Computed values

formula  space group  case  functional  remark  result  experiment
CrSi (chromium monosilicide)  P2_12_12_1  -  TM  doubtful: it includes the strain energy of another functional's geometry  energy of formation -0.4 eV/atom  CrSi (P213): formation enthalpy -15 kcal/mol (298 K)
Ti4Ru2NiAl9  P4mm  -  BEEF-vdW  -  volume 15 Å³/atom  -
MnNiP  P4/nmm  -  WC  -  volume 11 Å³/atom  -
Ta4HfSSe9  R3m  -  N12  -  density of states within about 0.4 eV of the Fermi level 0.588 states/eV per atom  -
C6H8N2O2  P2_1/c  external pressure of 2 GPa  rVV10  -  volume 8 Å³/atom  C6H8N2O2 (P21/c) at ambient pressure: volume 9.31 Å³/atom (293 K, diffraction)
Ba3ZnO4  R-3c  -  HSE06  -  energy of formation -2.4 eV/atom  -
MgAl2HfO6  R3  -  PBEsol  -  bulk modulus 190 GPa  -
MgC2 (magnesium dicarbide)  P4_2/mnm  (100) plane strained biaxially by +3%, remaining dimensions unchanged  PBEsol  -  mean electron mass 0.45 m_e  -
C12H4Br4O2  P2_1/c  external pressure of 2 GPa  rVV10  -  calculated smallest direct gap 0.896 eV  -
CoAg4Cu5  P3m1  -  PBEsol  doubtful  density of states within about 0.2 eV of the Fermi level 0.455 states/eV per atom  -
Hg2Mg4S2Te3Se  Cm  -  r2SCAN  doubtful  calculated band gap 0.7 eV  -
ZnY2Pd3  P4/mmm  at the lattice parameters of MgY2Pd3  LDA  doubtful: the k-mesh, or the interpolation on it, may be too coarse  density of states within about 0.2 eV of the Fermi level 0.544 states/eV per atom  -
Pt9AuSn2  P4/mmm  (001) plane strained biaxially by +3%, remaining dimensions unchanged  HSEsol  -  density of states within about 0.4 eV of the Fermi level 0.653 states/eV per atom; energy relative to the unstrained cell 41.43 meV/atom; mean in-plane stress, positive in tension 13.00 GPa  -
CuAl  P-6m2  -  r2SCAN  -  volume 15 Å³/atom  CuAl (C2/m): volume 14.03 Å³/atom (diffraction)
NaAgMnTe2  Cm  -  MACE-MPA-0 (machine-learned potential)  -  volume 29 Å³/atom  -
H8N2ClF  F-43m  external pressure of 5 GPa  MS2  -  hole mass (harmonic mean over directions) 1.645 m_e  -
MnFe3B4  Pmm2  -  MS-B86bl  -  net moment 0.9 μB/atom  -
NiWO4  P2/c  -  SCAN  -  largest spin moment on one atom 1.675 μB  ordered moment 2.25 μB (for Ni, by neutron diffraction, on a single crystal)
MgZn4SSe4  R3m  -  PBEsol  -  volume 22 Å³/atom  -
MgBeSe2  I-42d  -  r2SCAN  -  lattice constant a 5.640 Å; lattice constant c 10.72 Å; density 3.724 g/cm³; mean distance to the nearest neighbour 2.337 Å  -
Ga2TeSe  P-6m2  -  MACE-MPA-0+D3(BJ) (machine-learned potential)  -  volume 27 Å³/atom  -
monoclinic AgCNS  -  -  r2SCAN  -  shortest distance from Ag to its first shell of neighbours 2.122 Å; longest distance from Ag to its first shell of neighbours 2.122 Å  -
α-mercury(I) molybdate  C2/c  -  HSE06  -  calculated band gap 2.6 eV  -
La6As2SbBi3  C2/m  -  TM  -  density of states within about 0.4 eV of the Fermi level 0.215 states/eV per atom  -